DFT results

crystal & symmetry & system & theory & remark & result & measured \\
\hline
In2CS & R3m & +1% biaxial strain in the (0001) plane & DFT (LDA) & - & calculated band gap 0.00 eV & - \\
MoSi$_{6}$W$_{2}$ & C222 & -1.5% [001] uniaxial strain, lateral dimensions fixed & DFT-PBEsol & - & mean nearest-neighbour (NN) spacing 2.529 Å; shortest Si nearest-neighbour distance 2.522 Å; maximum first-shell bond length around silicon 2.676 Å & - \\
ordered Sn$_{0.4}$Ge$_{0.3}$Si$_{0.3}$ & Imm2 & +1.5% [001] uniaxial strain, lateral dimensions fixed & DFT-PBE & - & calculated band gap 0.00 eV & - \\
Cu$_{2}$NiTe$_{3}$ & P$\bar{6}$m2 & - & SevenNet-0 (machine-learned potential) & - & lowest optical-branch frequency at the BZ center (negative for an imaginary mode) -104.1 cm-1 & - \\
NaYbS2 & R-3m & -1% uniaxial strain along [0001] & SevenNet-0+D3(BJ) (machine-learned potential) & doubtful: it relaxed to a cell whose proportions differ from the given one's by over 8% & E$_{strained}$ − E$_{unstrained}$ 0.039 meV/atom; tension-positive uniaxial stress -0.052 GPa & - \\
ordered MnS$_{0.5}$Se$_{0.5}$ & P3m1 & - & rSCAN & not the ground state & calculated band gap 0.75 eV & - \\
cubic perovskite O$_{3}$PbSn & Pm$\bar{3}$m & - & DFT-PBEsol & without LO-TO splitting & highest-frequency Γ mode without LO–TO splitting 677 cm-1 & - \\
hexagonal Li$_{3}$Sb & - & - & PBE0@PBE & - & calculated band gap 1.53 eV & band gap = 1.0 eV (hexagonal, n-type photocathode) \\
As$_{4}$B$_{3}$Ga & P3m1 & - & MACE-MPA-0 (machine-learned potential) & - & C$_{44}$ 41.01 GPa; Poisson's ratio ν$_{H}$ in the Hill approximation 0.319; empirical-model Hv 6.657 GPa; polycrystalline longitudinal elastic wave velocity v$_{l}$ 5.611 km/s; polycrystalline shear wave velocity 2.895 km/s; elastic Debye temperature θ$_{D}$ 384.1 K & - \\
CoCu$_{2}$ & P$\bar{3}$m1 & - & EAM (force field) & - & lowest optical-branch frequency at the BZ center (negative for an imaginary mode) 94.33 cm-1 & - \\
antiperovskite La3InN & Pm-3m & - & optB88-vdW & without LO-TO splitting & highest-frequency Γ mode without LO–TO splitting 266 cm-1 & - \\
SiV & Cmmm & - & DFT-PBE & without LO-TO splitting & highest-frequency Γ mode without LO–TO splitting 418 cm-1 & - \\
La$_{2}$O$_{8}$SbTa & Cm & (010) in-plane biaxial strain of +1% & DFT-PBEsol & - & cell parameter a 14.79 Å; b 3.939 Å; length of lattice vector c 5.650 Å; ρ 7.151 g/cm3; mean nearest-neighbour (NN) spacing 2.033 Å; shortest O nearest-neighbour distance 1.897 Å & - \\
CoSiV & F$\bar{4}$3m & - & AM05 & - & formation energy per atom -0.60 eV/atom & - \\
ZnGeN2 & P-6m2 & - & r²SCAN+D3(BJ) & - & average v$_{F}$ 3.495 10⁵ m/s & - \\
MoN$_{2}$V & P4/mmm & - & DFT-PBEsol & - & calculated band gap 0.00 eV & - \\
CuF$_{4}$Sc & R$\bar{3}$m & - & PET-MAD-S 1.6+D3(BJ) (machine-learned potential) & - & lowest optical-branch frequency at the BZ center (negative for an imaginary mode) 67.23 cm-1 & - \\
Ta2N & P-31m & +1.2% uniaxial strain along [0001] & PET-OMat-S (machine-learned potential) & - & V/N 13.5 Å³ per atom & - \\
AlMo$_{3}$W$_{2}$ & Pm & (100) in-plane biaxial strain of +1% & PET-MAD-S 1.6 (machine-learned potential) & - & E$_{strained}$ − E$_{unstrained}$ 3.904 meV/atom; direction-averaged in-plane stress σ$_{ip}$ (positive for tension) 3.993 GPa & - \\
O$_{6}$Pb$_{2}$SnTi & P4mm & - & DFT-PBEsol & without LO-TO splitting & highest-frequency Γ mode without LO–TO splitting 749 cm-1 & - \\
Cu$_{5}$Nb & R$\bar{3}$c & - & RPBE & - & density of electronic states g(E) within roughly 0.4 eV on either side of the Fermi level 0.575 states/eV per atom & - \\
CdO$_{2}$Sn & P4mm & under 4 GPa pressure & HSE06@PBE & - & calculated smallest direct gap 1.457 eV & - \\
Mo$_{3}$P$_{2}$Ru$_{3}$ & Pm & - & optB88-vdW & - & density of electronic states g(E) within roughly 0.2 eV on either side of the Fermi level 0.721 states/eV per atom & - \\
rutile-type ZrO2 & P42/mnm & - & DFT-PBEsol & - & V/N 12.7 Å³ per atom & ZrO2 (P21/c): volume = 11.74 Å³/atom (diffraction) \\